Computed values

tetragonal HfCo2Al5 (I4/mmm, #139) / N12 / volume per atom 14.0 Å³ per atom
tetragonal V4Co4Zn3Cu (I4mm, #107) / PBEsol / average DOS within approximately ±0.4 eV of the Fermi level 0.600 states/eV per atom
Pb6STe5 (C2/m), +1% biaxial strain in the (010) plane / GLLB-SC / CBM effective mass 0.16 m_e
Ni2AgSb (P4/mmm) / PBEsol / Debye temperature derived from elastic moduli 260.8 K
vacancy-ordered double perovskite Cs2TeBr6, uniaxial [001] strain of -0.75% / r²SCAN0 / theoretical E_g 3.58 eV; vs experiment: unstrained Cs2TeBr6 (Fm-3m): optical gap = 2.68 eV (powder, UV-visible absorption)
trigonal Ti2SnSe6 (P-31m, #162), same cell size and shape as Hf2SnSe6 / r²SCAN+D3(BJ) / average DOS within approximately ±0.2 eV of the Fermi level 0.221 states/eV per atom / shear modulus (VRH average) 11.57 GPa / VRH Young's modulus 28.53 GPa / elastic constant C11 73.40 GPa / elastic constant C12 27.42 GPa / elastic constant C13 5.50 GPa
Hf3V2O10 (R-3m) / PET-OMat-S (machine-learned potential) / elastic constant C44 172.8 GPa / ν_H 0.301 / longitudinal wave speed c_L in a polycrystal 6.803 km/s / speed of sound (shear waves, polycrystal) 3.629 km/s / Debye temperature derived from elastic moduli 555.5 K
triclinic Cu2ZnSiSSe3 (P1, #1) / GW (G₀W₀@HSE06) / theoretical E_g 2.26 eV
trigonal Zr5Se6Te4 (P-3m1, #164), (0001) in-plane biaxial strain of +1%, no out-of-plane cell relaxation / r²SCAN+rVV10 / mean NN distance 2.770 Å / minimum first-shell distance around Se 2.686 Å / longest Se–X distance (X = first-shell neighbor) 2.717 Å
AgMnTiS4 (Imma) / r²SCAN+rVV10 (remark: doubtful: it includes the strain energy of another functional's geometry) / ΔE_f -1.08 eV per atom
orthorhombic KNp2Te6 (Immm, #71) / r²SCAN+SOC (remark: doubtful: the k-mesh, or the interpolation on it, may be too coarse) / net spin moment 0.68 μB/atom
tetragonal FePdSb (P4/nmm, #129) / PBEsol / average DOS within approximately ±0.2 eV of the Fermi level 0.776 states/eV per atom / maximum local spin moment 2.399 Bohr magnetons
rhombohedral Al6N5P (R3, #146) / r2SCAN / CBM effective mass 0.29 m_e
rhombohedral InB4NP4 (R3m, #160) / LDA / average DOS within approximately ±0.2 eV of the Fermi level 0.134 states/eV per atom
tetragonal Cu4SnSb (P4mm, #99) / PBEsol / average DOS within approximately ±0.2 eV of the Fermi level 0.287 states/eV per atom / shear modulus (VRH average) 42.55 GPa / VRH Young's modulus 112.9 GPa / elastic constant C11 159.2 GPa / elastic constant C12 66.60 GPa / elastic constant C13 86.00 GPa
CoPtNiSi3 (Pmm2), +0.5% biaxial strain in the (100) plane / PBEsol / volume per atom 13.4 Å³ per atom
InAlPSb (Pmc21) / PET-OMAD-S (machine-learned potential) / incompressibility 58 GPa
MgAgAs-type ErNiSb, (110) plane strained biaxially by +1% / PBEsol+DMFT / largest persistent d-electron local moment in the paramagnet 0.016 Bohr magnetons / highest instantaneous on-site magnetic moment of the d electrons 0.952 Bohr magnetons
tetragonal Hf3Pd5 (P4/mmm, #123) / LDA / average DOS within approximately ±0.2 eV of the Fermi level 0.501 states/eV per atom
In6NP4As (P3m1) / SevenNet-l3i5 (machine-learned potential) / elastic constant C44 28.03 GPa / ν_H 0.287 / calculated Vickers hardness (empirical relation) 4.621 GPa / longitudinal wave speed c_L in a polycrystal 4.528 km/s / speed of sound (shear waves, polycrystal) 2.476 km/s / Debye temperature derived from elastic moduli 281.1 K
rhombohedral In4Te2SeS (R3m, #160) / vdW-DF3-opt1 / volume per atom 31.1 Å³ per atom
monoclinic W2ReS4Se2 (Cm, #8) / rev-vdW-DF2 / volume per atom 18.6 Å³ per atom
monoclinic Ag4SiGeS6 (Cm, #8), external pressure of 4 GPa / r2SCAN / theoretical smallest direct gap 1.633 eV
orthorhombic Mg4La2NdAg4 (Immm, #71) / MACE-MPA-0 (machine-learned potential) / ΔE_f -0.24 eV per atom